InHgSe [P-6m2, hexagonal] | MACE-MPA-0 (machine-learned potential) | elastic stiffness constant C44 2.38 GPa | Poisson's ratio (Voigt–Reuss–Hill average) 0.321
W3Nb2V [P4/mmm, tetragonal] | PET-MAD-S 1.6 (machine-learned potential) | elastic stiffness constant C44 62.95 GPa | Poisson's ratio (Voigt–Reuss–Hill average) 0.341 | aggregate compressional wave velocity VP 4.482 km/s | transverse sound velocity vt of the polycrystalline aggregate 2.203 km/s | Debye temperature derived from elastic moduli 291.1 K
LiLuSTe [P3m1] | MACE-MPA-0 (machine-learned potential) | elastic stiffness constant C44 11.12 GPa | Poisson's ratio (Voigt–Reuss–Hill average) 0.304 | aggregate compressional wave velocity VP 3.431 km/s | transverse sound velocity vt of the polycrystalline aggregate 1.821 km/s | Debye temperature derived from elastic moduli 204.2 K
MgHf4InN2 [P-6m2] | PET-MAD-S 1.6 (machine-learned potential) | elastic stiffness constant C44 59.24 GPa | Poisson's ratio (Voigt–Reuss–Hill average) 0.242 | aggregate compressional wave velocity VP 4.487 km/s | transverse sound velocity vt of the polycrystalline aggregate 2.616 km/s | Debye temperature derived from elastic moduli 335.8 K
K2RbCsSe2 [P4mm, tetragonal] | PET-MAD-S 1.6 (machine-learned potential) | elastic stiffness constant C44 6.25 GPa | Poisson's ratio (Voigt–Reuss–Hill average) 0.293 | aggregate compressional wave velocity VP 2.766 km/s | transverse sound velocity vt of the polycrystalline aggregate 1.497 km/s | Debye temperature derived from elastic moduli 147.2 K
Ag2LaLiP2 [P-3m1, trigonal] | DFT-PBEsol | elastic stiffness constant C44 30.76 GPa | Poisson's ratio (Voigt–Reuss–Hill average) 0.314 | aggregate compressional wave velocity VP 4.609 km/s | transverse sound velocity vt of the polycrystalline aggregate 2.400 km/s | Debye temperature derived from elastic moduli 304.9 K
Zn2HgMgTe4 [R3m, rhombohedral] | PET-OMat-S (machine-learned potential) | elastic stiffness constant C44 13.79 GPa | Poisson's ratio (Voigt–Reuss–Hill average) 0.311 | aggregate compressional wave velocity VP 3.251 km/s | transverse sound velocity vt of the polycrystalline aggregate 1.702 km/s | Debye temperature derived from elastic moduli 177.5 K
GaHg2AgTe4 [I-42m, tetragonal] | SG4 | elastic stiffness constant C44 21.49 GPa | Poisson's ratio (Voigt–Reuss–Hill average) 0.347 | aggregate compressional wave velocity VP 3.043 km/s | transverse sound velocity vt of the polycrystalline aggregate 1.472 km/s | Debye temperature derived from elastic moduli 155.0 K
RbClF [I4/mmm, tetragonal] | PET-MAD-S 1.6 (machine-learned potential) | elastic stiffness constant C44 1.87 GPa | Poisson's ratio (Voigt–Reuss–Hill average) 0.363 | aggregate compressional wave velocity VP 3.235 km/s | transverse sound velocity vt of the polycrystalline aggregate 1.499 km/s | Debye temperature derived from elastic moduli 172.7 K
AgCs3Br2 [I4/mmm, tetragonal] | MACE-MPA-0 (machine-learned potential) | elastic stiffness constant C44 1.96 GPa | Poisson's ratio (Voigt–Reuss–Hill average) 0.279 | aggregate compressional wave velocity VP 1.764 km/s | transverse sound velocity vt of the polycrystalline aggregate 0.977 km/s | Debye temperature derived from elastic moduli 86.35 K
In2Ga2AsSb3 [P-4m2] | DFT-PBEsol | elastic stiffness constant C44 33.60 GPa | Poisson's ratio (Voigt–Reuss–Hill average) 0.277 | empirically estimated Vickers hardness 3.948 GPa | aggregate compressional wave velocity VP 3.884 km/s | transverse sound velocity vt of the polycrystalline aggregate 2.159 km/s | Debye temperature derived from elastic moduli 230.5 K
AlRh2W [P4/mmm, tetragonal] | DFT-PBEsol | elastic stiffness constant C44 178.4 GPa | unscreened plasma energy averaged over polarisation directions 5.274 eV | intraband plasma frequency ωp (E ∥ ab) 5.306 eV | intraband plasma energy for polarisation parallel to the c axis 5.210 eV | orientationally averaged ρλ figure of merit 13.83 10⁻¹⁶ Ω m² | in-plane ρ0 × λ (⊥ c) 13.43 10⁻¹⁶ Ω m²
D022 Al3Nb | PET-OMAD-S (machine-learned potential) | elastic stiffness constant C44 83.85 GPa | Poisson's ratio (Voigt–Reuss–Hill average) 0.202 | aggregate compressional wave velocity VP 7.037 km/s | transverse sound velocity vt of the polycrystalline aggregate 4.303 km/s | Debye temperature derived from elastic moduli 565.4 K
BeCdSSe [P3m1, trigonal] | PET-OMat-S (machine-learned potential) | elastic stiffness constant C44 16.44 GPa | Poisson's ratio (Voigt–Reuss–Hill average) 0.335 | aggregate compressional wave velocity VP 4.435 km/s | transverse sound velocity vt of the polycrystalline aggregate 2.211 km/s | Debye temperature derived from elastic moduli 265.2 K
BaNa2 [P6_3/mmc, hexagonal] | PET-OMAD-S (machine-learned potential) | elastic stiffness constant C44 1.17 GPa | Poisson's ratio (Voigt–Reuss–Hill average) 0.389 | aggregate compressional wave velocity VP 1.942 km/s | transverse sound velocity vt of the polycrystalline aggregate 0.828 km/s | Debye temperature derived from elastic moduli 79.10 K
ZrCo3Al2 [P4/mmm] | SevenNet-0 (machine-learned potential) | elastic stiffness constant C44 61.97 GPa | Poisson's ratio (Voigt–Reuss–Hill average) 0.362 | aggregate compressional wave velocity VP 5.968 km/s | transverse sound velocity vt of the polycrystalline aggregate 2.774 km/s | Debye temperature derived from elastic moduli 392.8 K
Zn5CdTe6 [R3m, rhombohedral] | Stillinger-Weber (force field) | elastic stiffness constant C44 17.58 GPa | Poisson's ratio (Voigt–Reuss–Hill average) 0.322 | aggregate compressional wave velocity VP 3.685 km/s | transverse sound velocity vt of the polycrystalline aggregate 1.888 km/s | Debye temperature derived from elastic moduli 204.3 K
InAsO4 [I4_1/a, tetragonal] | MACE-MPA-0 (machine-learned potential) | elastic stiffness constant C44 31.88 GPa | Poisson's ratio (Voigt–Reuss–Hill average) 0.352 | aggregate compressional wave velocity VP 5.742 km/s | transverse sound velocity vt of the polycrystalline aggregate 2.745 km/s | Debye temperature derived from elastic moduli 408.9 K
SnFeCo2 [P4/mmm, tetragonal] | PET-OMat-S (machine-learned potential) | elastic stiffness constant C44 96.61 GPa | Poisson's ratio (Voigt–Reuss–Hill average) 0.343 | aggregate compressional wave velocity VP 4.913 km/s | transverse sound velocity vt of the polycrystalline aggregate 2.401 km/s | Debye temperature derived from elastic moduli 337.3 K
Al2In3P2As3 [R3m, rhombohedral] | MACE-MPA-0 (machine-learned potential) | elastic stiffness constant C44 23.32 GPa | Poisson's ratio (Voigt–Reuss–Hill average) 0.318 | empirically estimated Vickers hardness 4.147 GPa | aggregate compressional wave velocity VP 4.820 km/s | transverse sound velocity vt of the polycrystalline aggregate 2.492 km/s | Debye temperature derived from elastic moduli 281.4 K
SnPdSe2 [R-3m, rhombohedral] | PET-OMAD-S (machine-learned potential) | elastic stiffness constant C44 49.41 GPa | Poisson's ratio (Voigt–Reuss–Hill average) 0.345 | aggregate compressional wave velocity VP 3.993 km/s | transverse sound velocity vt of the polycrystalline aggregate 1.943 km/s | Debye temperature derived from elastic moduli 236.4 K
GaCo2Nb2Sb [I-42d, tetragonal] | PET-OMat-S (machine-learned potential) | elastic stiffness constant C44 68.10 GPa | Poisson's ratio (Voigt–Reuss–Hill average) 0.293 | aggregate compressional wave velocity VP 5.713 km/s | transverse sound velocity vt of the polycrystalline aggregate 3.090 km/s | Debye temperature derived from elastic moduli 401.3 K
CdNaSb [P4/nmm, tetragonal] | PET-OMat-S (machine-learned potential) | elastic stiffness constant C44 9.16 GPa | Poisson's ratio (Voigt–Reuss–Hill average) 0.341 | aggregate compressional wave velocity VP 2.701 km/s | transverse sound velocity vt of the polycrystalline aggregate 1.327 km/s | Debye temperature derived from elastic moduli 145.4 K [measured: CdNaSb (Pnma): longitudinal speed of sound = 2.836 km/s (ceramic, measured speed of sound), transverse speed of sound = 1.56 km/s (at room temperature, by ultrasonic echoes)]
MgCd2Zn2Te5 [R3m] | PET-MAD-S 1.6 (machine-learned potential) | elastic stiffness constant C44 12.24 GPa | Poisson's ratio (Voigt–Reuss–Hill average) 0.328 | aggregate compressional wave velocity VP 3.411 km/s | transverse sound velocity vt of the polycrystalline aggregate 1.727 km/s | Debye temperature derived from elastic moduli 181.3 K